DFT results

At the HSE06+D3 level, C5H5FIN (P21/m) (at 1.5 GPa) shows a cell parameter a of 6.620 Å, a b lattice parameter of 5.965 Å, a lattice constant c of 8.275 Å, a mass density of 2.341 g/cm^3, a mean nearest-neighbour distance of 1.207 Å and a shortest C–X distance (X in the first shell) of 1.077 Å. At the r²SCAN level, Sn2Si4C5Ge (Pmm2) shows a cell parameter a of 3.351 Å, a b lattice parameter of 10.21 Å, a lattice constant c of 4.745 Å, a mass density of 4.934 g/cm^3, a mean nearest-neighbour distance of 1.990 Å and a shortest Ge–X distance (X in the first shell) of 2.227 Å. At the r²SCAN level, Zr6CN5 (C2/m) (-1% uniaxial strain along [010]) shows a cell parameter a of 5.656 Å, a b lattice parameter of 9.682 Å, a lattice constant c of 5.661 Å, a mass density of 7.149 g/cm^3, a mean nearest-neighbour distance of 2.283 Å and a shortest Zr–X distance (X in the first shell) of 2.273 Å. According to r²SCAN, Au2Al3Zn (Pn-3m) has a cell parameter a of 6.016 Å, a mass density of 8.242 g/cm^3 and a mean nearest-neighbour distance of 2.605 Å. At the r²SCAN level, Ti2CuAl2 (R3m) (-2% uniaxial strain along [0001]) shows a cell parameter a of 2.889 Å, a lattice constant c of 32.30 Å, a mass density of 4.551 g/cm^3, a mean nearest-neighbour distance of 2.669 Å, a shortest Al–X distance (X in the first shell) of 2.545 Å and a maximum distance from Al to its first-shell neighbors of 2.889 Å. According to HSE06, Ca₂Si₃O₈ (C2/m) (under biaxial strain of -1% in the (001) plane) has a cell parameter a of 10.90 Å, a b lattice parameter of 5.524 Å, a lattice constant c of 4.691 Å, a mass density of 3.639 g/cm^3, a mean nearest-neighbour distance of 1.833 Å and a shortest Ca–X distance (X in the first shell) of 2.223 Å. According to HSE06, Ruddlesden–Popper Hf₂Ba₃S₇ (I4/mmm) has a cell parameter a of 4.958 Å, a lattice constant c of 25.54 Å, a mass density of 5.255 g/cm^3 and a mean nearest-neighbour distance of 2.675 Å. According to HSE06, Ba₂OTe (P4/nmm) has a cell parameter a of 5.059 Å, a lattice constant c of 10.04 Å, a mass density of 5.405 g/cm^3 and a mean nearest-neighbour distance of 2.786 Å. Experiment gives it a = 5.034, c = 9.944 Å (200 K, diffraction). At the r²SCAN level, low-temperature monoclinic BiBaO₃ (P2₁/c) (under biaxial strain of +3% in the (001) plane) shows a cell parameter a of 6.388 Å, a b lattice parameter of 6.347 Å, a lattice constant c of 10.65 Å, a mass density of 7.569 g/cm^3, a mean nearest-neighbour distance of 2.282 Å and a shortest Bi–X distance (X in the first shell) of 2.112 Å. In the lab, unstrained BiBaO3 (orthorhombic) shows a density of 7.88 g/cm³. According to r²SCAN, SnPb₂S₂Te (P3̄m1) has a cell parameter a of 4.319 Å, a lattice constant c of 10.56 Å, a mass density of 7.055 g/cm^3 and a mean nearest-neighbour distance of 3.012 Å. At the r²SCAN level, Zr2Ta4Mo2Si3Ge (C2) shows a cell parameter a of 8.827 Å, a b lattice parameter of 8.766 Å, a lattice constant c of 5.137 Å, a mass density of 10.49 g/cm^3, a mean nearest-neighbour distance of 2.610 Å and an angle between the a and c axes of the conventional cell of 90.01 deg. According to r²SCAN, ZrMgTe₂ (P6₃/mmc) has a cell parameter a of 4.065 Å, a lattice constant c of 14.16 Å, a mass density of 6.077 g/cm^3 and a mean nearest-neighbour distance of 2.928 Å.